| Crystal | Space group | Case | lab value | Functional | Remark | Result |
|---|---|---|---|---|---|---|
| NiTi2HfSi4 | No. 6 | - | - | SCAN | - | calculated VBM–CBM gap 0.00 eV |
| Ni8Co8Ti6Si7 | No. 225 | - | - | DFT (PBE) | - | ΔEf -0.66 eV/atom |
| Ta3Si5C8 | P-4 | - | - | DFT-LDA | - | near-Fermi-level density of states (DOS, window half-width ≈ 0.4 eV) 0.367 states/eV per atom |
| ordered BaZr0.5Ti0.5O3 | No. 99 | -3% biaxial strain in the (110) plane | unstrained BaZr0.5Ti0.5O3 (alloy, Pm-3m): band gap = 3.3 eV (diffuse reflectance) | GW (G0W0@PBE) | - | calculated VBM–CBM gap 4.09 eV |
| GaAuSe2 | No. 164 | - | - | DFT (r2SCAN) | - | near-Fermi-level density of states (DOS, window half-width ≈ 0.2 eV) 0.332 states/eV per atom; ⟨vF⟩ 5.302 10⁵ m/s |
| VNa4SiF12 | No. 166 | - | - | DFT (PBEsol) | doubtful | near-Fermi-level density of states (DOS, window half-width ≈ 0.4 eV) 0.210 states/eV per atom; DOS spin polarization near EF 99.87 % |
| ordered CrW0.5Mo0.5N2 | No. 25 | +1.5% biaxial strain in the (001) plane | - | DFT (PBE) | - | net magnetic moment μ 0.36 Bohr magnetons per atom |
| ordered Hf0.25Zr0.5Ti0.25O2 | No. 111 | at 5 GPa | - | PET-OMAD-S (machine-learned potential) | - | cell volume per atom 10.4 Å³ per atom |
| HfSiGe2O8 | P-1 | - | - | MACE-MPA-0 (machine-learned potential) | - | arithmetic mean of the Voigt and Reuss shear moduli 128.1 GPa; Hill-averaged Young's modulus 321.1 GPa; isotropic Poisson ratio (VRH) 0.253; longitudinal sound speed in the polycrystalline material 7.606 km s⁻¹; transverse wave speed cT in a polycrystalline solid 4.373 km s⁻¹; Debye temperature (elastic) 673.1 K |
| ordered Pt2Ge0.5Si0.5 | No. 187 | on the lattice of Co4GeSi | - | DFT (PBEsol) | - | near-Fermi-level density of states (DOS, window half-width ≈ 0.2 eV) 0.376 states/eV per atom |
| PtNi | P-6m2 | - | Ni0.5Pt0.5 (alloy, Fm-3m): saturation moment per atom = 0.22 μB (average moment per atom) | LDA (VWN) | - | net magnetic moment μ 0.52 Bohr magnetons per atom |
| CuRuWTi | No. 99 | - | - | PET-OMat-S (machine-learned potential) | - | frequency of the lowest Γ-point optical mode (negative values denote imaginary frequencies) 128.8 cm-1 |
| Pb3BrI5 | No. 156 | - | - | HSE06@PBE | - | calculated direct band gap 2.755 eV |
| ReSTe | No. 216 | - | - | hybrid DFT (HSE06) | - | calculated VBM–CBM gap 0.58 eV |
| MnSe | I-4m2 | +1% biaxial strain in the (110) plane | unstrained MnSe (P63mc): volume = 24.70 Å³/atom (diffraction) | MACE-MPA-0 (machine-learned potential) | - | cell volume per atom 27.0 Å³ per atom |
| In2O | Pn-3m | - | - | DFT (r2SCAN) | - | near-Fermi-level density of states (DOS, window half-width ≈ 0.2 eV) 0.440 states/eV per atom |
| AlPd3 | No. 221 | - | - | WC | - | near-Fermi-level density of states (DOS, window half-width ≈ 0.2 eV) 0.809 states/eV per atom; ⟨vF⟩ 3.408 10⁵ m/s |
| Ge2SnSe2Te | No. 44 | - | - | DFT (PBEsol) | - | cell volume per atom 24.9 Å³ per atom |
| WTaS4 | No. 187 | +1.6% uniaxial strain along [11-20] | - | PBE+D3(BJ) | - | length of lattice vector c 12.01 Å; theoretical density 7.470 g/cm³; nearest-neighbor distance averaged over all atoms 2.432 Å; shortest W–neighbor distance in the first coordination shell 2.417 Å; maximum first-shell bond length around tungsten 2.431 Å; average transverse strain -0.295 % |
| SnMnSr2O6 | No. 87 | - | - | PBEsol+U | - | net magnetic moment μ 0.30 Bohr magnetons per atom |
| Sn3CGe2 | No. 119 | +4.5% uniaxial strain along [110], other dimensions held | - | DFT (PBEsol) | - | nearest-neighbor distance averaged over all atoms 2.489 Å; shortest Ge–neighbor distance in the first coordination shell 2.620 Å; maximum first-shell bond length around germanium 2.628 Å |
| MnCr3As4 | No. 10 | - | - | MACE-MPA-0 (machine-learned potential) | - | frequency of the lowest Γ-point optical mode (negative values denote imaginary frequencies) -73.07 cm-1 |
| Sn3Cu5Au4 | No. 156 | - | - | DFT (PBEsol) | - | ΔEf 0.01 eV/atom |
| AlGaPt | No. 166 | - | - | PET-OMat-S (machine-learned potential) | - | elastic modulus C44 20.62 GPa |